Simulation summary

Cr2MoFe in R-3m | WC (remark: doubtful: it includes the strain energy of another functional's geometry) | energy of formation: 0.16 eV per atom
Cs2KLaI6 in Fm-3m | r2SCAN+D3(BJ) | volume: 52.9 Å³ per atom
ZrNbV2N4 in Pmm2 | PET-OMat-S (machine-learned potential) | bulk modulus: 285 GPa
Mg2NH in R-3m | PET-MAD-S 1.6+D3(BJ) (machine-learned potential) | volume: 12.7 Å³ per atom
BaPtZn2 in R-3m | hybrid DFT (HSE06) | elastic Debye temperature: 168.8 K
Na2SrI4 in C2/m | DFT (PBEsol) | transverse speed of sound in a polycrystal: 1.133 km/s | elastic Debye temperature: 111.3 K
CsScCdBr6 in P312 | PET-MAD-S 1.6 (machine-learned potential) | volume: 38.7 Å³ per atom
In2Ga2S2TeSe in Pm | DFT (PBEsol) | mean distance from Ga to its nearest neighbour: 2.323 Å
W2TiMoTe8 in P3m1 | vdW-DF-cx | density of states within about 0.4 eV of the Fermi level: 0.288 states/eV per atom
B20 CoSi in P2_13, +2.4% strain applied along the [110] axis | SG4 (remark: without LO-TO splitting) | top optical phonon: 443 cm⁻¹ [experiment: unstrained CoSi (P213): highest zone-centre phonon 420 cm⁻¹ (single crystal, infrared reflectivity)]
WTaGeSi3 in Cm | PET-OMAD-S (machine-learned potential) (remark: without LO-TO splitting) | top optical phonon: 374 cm⁻¹
MgCaS2 in R-3m | DFT (LDA) | energy of formation: -1.95 eV per atom